Calculated properties

compound & space group & theory & volume [Å³/atom] & measured \\
\hline
SrMg4Ni & #51 & DFT-r2SCAN & 24.0 & - \\
Hf2ZrIr & P4/mmm & DFT-r2SCAN & 19.9 & - \\
C5H16N2O11S2U & #2 & r²SCAN+rVV10 & 8.7 & volume 8.99 Å³/atom (150 K, diffraction) \\
pyrochlore Eu2Tc2O7 & - & DFT-r2SCAN & 12.6 & - \\
PtInSi & #129 & DFT-r2SCAN & 18.6 & - \\
Y2TiPt4Ge3 & P-4m2 & DFT-r2SCAN & 18.4 & - \\
Cu2C4N2H4SI2 & P-1 & r²SCAN+rVV10 & 14.9 & volume 14.97 Å³/atom (100 K, diffraction) \\
CaCu5 & #191 & DFT-r2SCAN & 14.7 & - \\